Simulation summary

GGA-PBEsol run on Cr₃C₂ [Cmcm, #63], biaxially strained by +1% in the (001) plane finished: volume = 9 Å³/atom; vs experiment: unstrained Cr3C2 (Pnma): volume 8.98 Å³/atom (diffraction)
GGA-PBEsol run on Pt5Au [Cmmm] finished: volume = 15 Å³/atom
SCAN run on CdAlCl₅ [Immm, #71] finished: calculated smallest direct gap = 2.226 eV
rVV10 run on C6I2N4Se2 [P21/c], at 6 GPa finished: density of states within about 0.4 eV of the Fermi level = 0.177 states/eV per atom